First-principles data

## Ti<sub>2</sub>Au<sub>3</sub> (C2/m, No. 12)
MACE-MPA-0 (machine-learned potential) results
energy of formation: -0.32 eV per atom

## BaSrY<sub>4</sub>O<sub>8</sub> (F-43m, No. 216)
LAK results
energy of formation: -3.64 eV per atom

## RbLi₂YCl₆ (R3̄, no. 148)
PET-OMAD-S (machine-learned potential) results
lowest optical phonon at the zone centre (negative if imaginary): 46.55 cm⁻¹

## KSnHI<sub>2</sub> (P2<sub>1</sub>/m, No. 11)
rVV10 results
remark: doubtful
hole mass (harmonic mean over directions): 1.475 m_e

## NbMoW<sub>10</sub> (P-1, No. 2)
r2SCAN+SOC results
density of states within about 0.4 eV of the Fermi level: 0.390 states/eV per atom

## BaCa<sub>2</sub>LaAu (P4/mmm, No. 123)
optB88-vdW results
volume: 39.5 Å³ per atom

## TiIrPt (P6<sub>3</sub>/mmc, No. 194)
hybrid DFT (HSE06) results
remark: doubtful: it includes the strain energy of another functional's geometry
energy of formation: -0.91 eV per atom

## Mn<sub>2</sub>OsSi (Pmmm, No. 47), +2.4% biaxial strain parallel to (100)
DFT (PBEsol) results
remark: doubtful
lowest optical phonon at the zone centre (negative if imaginary): 117.7 cm⁻¹

## Sr<sub>3</sub>TaVO<sub>8</sub> (R3m, No. 160)
DFT (r2SCAN) results
calculated band gap: 4.21 eV

## Al<sub>3</sub>PAs<sub>2</sub> (Imm2, No. 44)
PET-OMat-S (machine-learned potential) results
lowest optical phonon at the zone centre (negative if imaginary): 93.61 cm⁻¹
mean lattice thermal conductivity at 300 K: 44.36 W/(m K)
mean lattice thermal conductivity at 300 K with a single isotope of each element: 44.36 W/(m K)

## La<sub>2</sub>ZnPdO<sub>6</sub> (R-3, No. 148)
PET-OMat-S (machine-learned potential) results
shear modulus (Hill average): 50.47 GPa
Young's modulus (Hill average): 135.7 GPa
elastic constant C11: 225.0 GPa
elastic constant C12: 132.8 GPa
elastic constant C13: 97.59 GPa
elastic constant C33: 205.9 GPa

## SbN<sub>2</sub>F<sub>5</sub> (Immm, No. 71)
r2SCAN+D3(BJ) results
lowest optical phonon at the zone centre (negative if imaginary): 51.02 cm⁻¹

## MgZn<sub>2</sub>Se<sub>3</sub> (Imm2, No. 44)
hybrid DFT (HSE06) results
calculated smallest direct gap: 2.782 eV

## In<sub>5</sub>AlN<sub>6</sub> (P3m1, No. 156)
PET-MAD-S 1.6 (machine-learned potential) results
energy of formation: -0.31 eV per atom

## RhIn<sub>6</sub> (P4/mmm, No. 123), using the NiIn<sub>6</sub> cell parameters
hybrid DFT (HSE06) results
density of states within about 0.2 eV of the Fermi level: 0.476 states/eV per atom

## K<sub>3</sub>Na<sub>6</sub>As<sub>2</sub>P (Immm, No. 71)
DFT (r2SCAN) results
density: 2.501 g/cm³
mean distance to the nearest neighbour: 3.129 Å
lattice constant a: 5.151 Å
lattice constant b: 7.280 Å
lattice constant c: 15.44 Å
mean distance from P to its 8 nearest neighbours: 3.119 Å

## ordered Si<sub>0.5</sub>Ge<sub>0.125</sub>Sn<sub>0.375</sub> (Cmm2, No. 35)
DFT (PBEsol) results
density of states within about 0.2 eV of the Fermi level: 0.044 states/eV per atom

## 3C-silicon carbide, +1% biaxial strain parallel to (111)
MACE-MPA-0 (machine-learned potential) results
volume: 10.7 Å³ per atom
measured: unstrained SiC (F-43m): volume = 10.35 Å³/atom (diffraction)

## tellurium disulfide (TeS<sub>2</sub>) (R-3m, No. 166)
HSE06+D3 results
volume: 25.3 Å³ per atom

## FrAlTe<sub>2</sub> (P6<sub>3</sub>/mmc, No. 194)
DFT (r2SCAN) results
lowest optical phonon at the zone centre (negative if imaginary): 28.16 cm⁻¹
mean electronic relative permittivity: 7.342
long-wavelength refractive index (mean over directions): 2.710

## BaLaS<sub>2</sub> (C2/m, No. 12)
r2SCAN+SOC results
density of states within about 0.4 eV of the Fermi level: 0.421 states/eV per atom

## W2IrRu (P4/mmm)
hybrid DFT (HSE06) results
density of states within about 0.2 eV of the Fermi level: 0.495 states/eV per atom
mean Fermi velocity: 8.126 10⁵ m/s

## Sc<sub>2</sub>VZn (P4/mmm, No. 123)
r2SCAN+rVV10 results
remark: not the ground state; doubtful
energy of formation: 0.00 eV per atom

## VSn2S3Se3 (R3)
r2SCAN+D3(BJ) results
volume: 23.1 Å³ per atom

## BaLa<sub>2</sub>Ru (R3m, No. 160)
DFT (PBEsol) results
density of states within about 0.2 eV of the Fermi level: 0.729 states/eV per atom
mean Fermi velocity: 2.538 10⁵ m/s

## CdSbO2I (P21/m)
DFT (PBEsol) results
energy of formation: -1.13 eV per atom

## CsKBr2 (R-3m), at 3 GPa
PET-MAD-S 1.6 (machine-learned potential) results
remark: without LO-TO splitting
top optical phonon: 155 cm⁻¹

## Cd4Hg2Se4TeS (Cm)
PET-MAD-S 1.6 (machine-learned potential) results
lowest optical phonon at the zone centre (negative if imaginary): 20.68 cm⁻¹

## iron monoaluminide (FeAl) (Imma, No. 74), at 2 GPa
PET-OMat-S (machine-learned potential) results
remark: doubtful: it relaxed to a cell whose proportions differ from the given one's by over 8%
volume: 12.3 Å³ per atom
measured: FeAl (Pm-3m) at ambient pressure: volume = 12.32 Å³/atom (diffraction)

## NbAu<sub>3</sub> (Pmmn, No. 59)
DFT (r2SCAN) results
remark: without LO-TO splitting
top optical phonon: 182 cm⁻¹

## CdHg<sub>2</sub>ZnTe<sub>4</sub> (P-4m2, No. 115), +1% biaxial strain parallel to (110)
DFT (r2SCAN) results
energy relative to the unstrained cell: 0.912 meV/atom
mean in-plane stress, positive in tension: 0.432 GPa

## Ta<sub>2</sub>GaB (P6<sub>3</sub>/mmc, No. 194)
DFT (r2SCAN) results
resistivity at 300 K: 14.8 μΩ cm